Computed values

PET-OMat-S (machine-learned potential) gives rhombohedral In₃Ga₄P₇ (indium gallium phosphide) (R3m, #160) a bulk modulus of 66 GPa.
PBE predicts that CrH2 (Fm-3m) (remark: not the ground state) has a bulk modulus of 168 GPa.
PET-OMAD-S (machine-learned potential) predicts that zincblende Si₀.₅Ge₀.₅ has a bulk modulus of 77 GPa.
PET-OMat-S+D3(BJ) (machine-learned potential) predicts that monoclinic Sn₃S₅Se (Cm, #8) has a bulk modulus of 35 GPa.
MACE-MPA-0 (machine-learned potential) gives rock-salt YS (Fm-3m) a bulk modulus of 90 GPa. In the lab, YS (Fm-3m) shows a bulk modulus of 93 GPa (powder, high-pressure energy-dispersive XRD).
LDA predicts that monoclinic intermetallic Mg₃Al₄ (C2/m, #12) has a bulk modulus of 61 GPa.
CHGNet 0.3.0 (machine-learned potential) gives monoclinic MnCoW₂O₈ (manganese cobalt tungsten oxide) (P2, #3) a bulk modulus of 103 GPa.
PET-OMat-S (machine-learned potential) gives TiCoCuAg (P4mm) a bulk modulus of 125 GPa.
PET-OMat-S+D3(BJ) (machine-learned potential) predicts that trigonal ordered In₀.₂₅Ga₀.₇₅Se (P3m1, #156) has a bulk modulus of 30 GPa.
LDA gives hexagonal Na₆SbBi (P6̄m2, #187) a bulk modulus of 22 GPa.
PET-OMat-S (machine-learned potential) predicts that orthorhombic In₃GaAsBi₃ (Pmm2, #25) has a bulk modulus of 34 GPa.
SevenNet-0 (machine-learned potential) predicts that rhombohedral intermetallic AgAl (R3̄m, #166) has a bulk modulus of 95 GPa.
PET-MAD-S 1.6 (machine-learned potential) gives rhombohedral ordered Cd₀.₂Mg₀.₈S₀.₆Se₀.₄ (R3m, #160) a bulk modulus of 54 GPa.
PBE gives wurtzite CdO a bulk modulus of 91 GPa. Measurements on CdO (Fm-3m) find a bulk modulus of 150 GPa (powder, high-pressure X-ray diffraction).
PBE+D3(BJ) predicts that InGaNAs (I212121) has a bulk modulus of 86 GPa.
MACE-MPA-0 (machine-learned potential) predicts that Ni3Pd (P-6m2) has a bulk modulus of 194 GPa.
LDA predicts that hexagonal WPI (P6̄m2, #187) has a bulk modulus of 82 GPa.
PBE predicts that cubic intermetallic ScAl₂ (Fd3̄m, #227) (same cell size and shape as YAl₂) has a bulk modulus of 54 GPa.
r²SCAN gives simple cubic Bi (Pm3̄m, #221) a bulk modulus of 51 GPa. When Bi (R-3m) is measured, the bulk modulus is 31.5 GPa (298 K, isothermal).
MACE-MPA-0 (machine-learned potential) predicts that monoclinic AuCuSi₄Sn₄ (C2, #5) has a bulk modulus of 61 GPa.
r²SCAN predicts that rhombohedral TaSiC₂ (R3m, #160) (same cell size and shape as TiSiC₂) has a bulk modulus of 252 GPa.
MACE-MPA-0 (machine-learned potential) predicts that InGa2Al3P6 (Pm) has a bulk modulus of 86 GPa.
PET-MAD-S 1.6 (machine-learned potential) predicts that cubic Y₃PbC (yttrium lead carbide) (Pm3̄m, #221) (same cell size and shape as La₃PbC) has a bulk modulus of 40 GPa.
PET-OMat-S (machine-learned potential) predicts that rhombohedral ordered Mg₀.₅Cd₀.₅CoO₂ (R3m, #160) has a bulk modulus of 111 GPa.
SevenNet-0 (machine-learned potential) gives tetragonal HfZr₂N₃ (hafnium zirconium nitride) (I4/mmm, #139) a bulk modulus of 267 GPa.
LDA gives rhombohedral ordered In₀.₇₅Ga₀.₂₅H₃ (R3̄m, #166) a bulk modulus of 29 GPa.
PET-MAD-S 1.6+D3(BJ) (machine-learned potential) predicts that tetragonal ordered GaP₀.₅As₀.₂₅Sb₀.₂₅ (I4̄, #82) has a bulk modulus of 68 GPa.
PET-OMat-S (machine-learned potential) predicts that Pt2PdNiSi4 (Pm) has a bulk modulus of 162 GPa.
MACE-MPA-0 (machine-learned potential) predicts that tetragonal BaSrRhO₄ (barium strontium rhodium oxide) (I4mm, #107) has a bulk modulus of 99 GPa.
SevenNet-0 (machine-learned potential) gives trigonal S (P3₁21, #152) (remark: doubtful: it relaxed to a cell whose proportions differ from the given one's by over 8%) a bulk modulus of 3 GPa. Measurements on S (Fddd) find a bulk modulus of 7.8 GPa (298 K).
PBEsol gives ScInN2 (Fd-3m) a bulk modulus of 196 GPa.
PBE predicts that cubic intermetallic PtSn₂ (Fm3̄m, #225) (same cell size and shape as PtGa₂) has a bulk modulus of 301 GPa.